r2SCAN meta-GGA predicts that orthorhombic ordered Hf0.25Ti0.75N (space group #47) has a lattice constant a of 3.064 Å, a lattice constant b of 4.320 Å, a lattice constant c of 6.112 Å, a density of 7.762 g/cm³, a mean distance to the nearest neighbour of 2.132 Å and a mean distance from Hf to its 6 nearest neighbours of 2.178 Å.

r2SCAN meta-GGA predicts that Mg at the Ag position in orthorhombic Au5Ag intermetallic (space group #65) (1 out of 6) has a lattice constant a of 4.107 Å, a lattice constant b of 12.64 Å, a lattice constant c of 4.037 Å, a mean distance from the doped site to its 12 nearest neighbours of 2.887 Å and a change in volume per atom of -0.074 %.

r2SCAN meta-GGA gives CoPt5 (space group Amm2) a lattice constant a of 4.610 Å, a lattice constant b of 2.736 Å and a lattice constant c of 14.20 Å.

r2SCAN meta-GGA predicts that Zr at the Ti position in tetragonal K2TiSnO6 (potassium titanium tin oxide) (space group #99) (1 out of 4) has a lattice constant a of 3.765 Å, a lattice constant c of 11.34 Å, a mean distance from the doped site to its nearest neighbour of 1.862 Å and a change in volume per atom of 1.792 %.

r2SCAN meta-GGA predicts that Te at the P position in monoclinic ZnGePAs (space group #9) (1 out of 8) has a lattice constant a of 7.949 Å, a lattice constant b of 7.942 Å, a lattice constant c of 6.820 Å, a mean distance from the doped site to its 4 nearest neighbours of 2.661 Å and a change in volume per atom of 3.529 %.

r2SCAN meta-GGA predicts that Te at the Co position in delafossite PtCoO2 (1 out of 7) has a lattice constant a of 2.891 Å, a lattice constant c of 18.02 Å, a mean distance from the doped site to its 6 nearest neighbours of 2.127 Å and a change in volume per atom of 6.315 %.

r2SCAN meta-GGA gives Cu substituting for Zn (6-fold site) in MgZn3Sn2O8 (space group Imm2) (1 in 6) a lattice constant a of 5.973 Å, a lattice constant b of 6.195 Å, a lattice constant c of 8.788 Å, a mean distance from the doped site to its 6 nearest neighbours of 2.122 Å and a change in volume per atom of -0.100 %.

r2SCAN meta-GGA gives Cd at the Hg position in monoclinic Hg2ZnS3 (mercury zinc sulfide) (space group #5) (1 out of 8) a lattice constant a of 6.476 Å, a lattice constant b of 4.414 Å, a lattice constant c of 9.449 Å, a mean distance from the doped site to its 2 nearest neighbours of 2.439 Å and a change in volume per atom of -1.882 %.

r2SCAN meta-GGA gives Al at the Pd position (11-fold site) in hexagonal palladium silicide (dopant: Al, 5.56%) a lattice constant a of 6.564 Å, a lattice constant c of 3.403 Å, a mean distance from the doped site to its 11 nearest neighbours of 2.729 Å and a change in volume per atom of 0.335 %.

r2SCAN meta-GGA predicts that monoclinic TiSnS4 (titanium tin sulfide) (space group #14) has a lattice constant a of 6.144 Å, a lattice constant b of 6.171 Å, a lattice constant c of 6.141 Å, a density of 4.206 g/cm³, a mean distance to the nearest neighbour of 2.449 Å and a β of the conventional cell of 90.38 °.

In the lab, CsPbI3 (Pnma) shows a = 10.434, b = 4.79, c = 17.761 Å (293 K, diffraction, on the paper's own axes). r2SCAN meta-GGA predicts that γ-CsPbI3 (space group Pnma) has a lattice constant a of 10.68 Å, a lattice constant b of 4.849 Å, a lattice constant c of 18.02 Å, a density of 5.132 g/cm³, a mean distance to the nearest neighbour of 3.337 Å and a mean distance from I to its nearest neighbour of 3.217 Å.

GGA-PBEsol predicts that Co3PdNi6 (space group P21/m) has a lattice constant a of 7.860 Å, a lattice constant b of 3.496 Å, a lattice constant c of 7.904 Å, a density of 9.715 g/cm³, a mean distance to the nearest neighbour of 2.413 Å and a β of the conventional cell of 90.31 °.

r2SCAN meta-GGA predicts that S at the N position (next to 6 Hf) in hexagonal ordered Hf0.75Zr0.25N (space group #187) (1 out of 16) has a lattice constant a of 3.174 Å, a lattice constant c of 11.00 Å, a mean distance from the doped site to its 6 nearest neighbours of 2.428 Å and a change in volume per atom of 2.953 %.

r2SCAN meta-GGA gives tetragonal Ba2ScPd4Sb3 (barium scandium palladium antimonide) (space group #115) a lattice constant a of 4.655 Å and a lattice constant c of 11.17 Å.

HSE06 hybrid DFT gives orthorhombic HgZn2S3 (mercury zinc sulfide) (space group #36) a lattice constant a of 3.929 Å, a lattice constant b of 20.70 Å, a lattice constant c of 6.433 Å, a density of 5.429 g/cm³, a mean distance to the nearest neighbour of 2.381 Å and a shortest distance between two atoms of 2.335 Å.

r2SCAN meta-GGA gives tetragonal Y2PtN2 (yttrium platinum nitride) (space group #139) a lattice constant a of 3.441 Å and a lattice constant c of 12.69 Å.

r2SCAN meta-GGA gives Sb at the Te position (site 2 of 3) in orthorhombic Zn3SeTe2 (space group #25) (1 out of 8) a lattice constant a of 4.162 Å, a lattice constant b of 12.69 Å, a lattice constant c of 6.007 Å, a mean distance from the doped site to its 4 nearest neighbours of 2.599 Å and a change in volume per atom of -0.366 %.

r2SCAN meta-GGA predicts that Ga at the Pt position in cubic Pt3Al (1 out of 24) has a lattice constant a of 3.888 Å, a mean distance from the doped site to its 12 nearest neighbours of 2.738 Å and a change in volume per atom of -0.117 %.

r2SCAN meta-GGA gives cubic VRu2Zn intermetallic (space group #225) a lattice constant a of 5.962 Å, a density of 9.982 g/cm³, a mean distance to the nearest neighbour of 2.582 Å and a shortest distance between two atoms of 2.582 Å.

r²SCAN+D3(BJ) gives monoclinic Pt4S4Se3Te (space group #6) a lattice constant a of 6.378 Å, a lattice constant b of 3.683 Å and a lattice constant c of 10.23 Å.

r2SCAN meta-GGA predicts that Al substituting for In in Na5InS4 (space group P21/m) (1 in 4) has a lattice constant a of 6.752 Å, a lattice constant b of 8.737 Å, a lattice constant c of 7.776 Å, a mean distance from the doped site to its 4 nearest neighbours of 2.289 Å and a change in volume per atom of -1.157 %.

r2SCAN meta-GGA gives Lu substituting for Ti (8-fold site) in Ti5Si3 (space group P63/mcm) (1 in 20) a lattice constant a of 7.481 Å, a lattice constant c of 5.174 Å, a mean distance from the doped site to its 8 nearest neighbours of 2.708 Å and a change in volume per atom of 2.221 %.

r2SCAN meta-GGA predicts that Tl at the Hg position in trigonal Mg3HgZn2Te6 (magnesium mercury zinc telluride) (space group #156) (1 out of 4) has a lattice constant a of 4.496 Å, a lattice constant c of 22.36 Å, a mean distance from the doped site to its 4 nearest neighbours of 2.997 Å and a change in volume per atom of 0.922 %.

r²SCAN+D3(BJ) predicts that monoclinic Hf4S5Se2Te (space group #8) has a lattice constant a of 25.23 Å, a lattice constant b of 3.697 Å and a lattice constant c of 6.405 Å.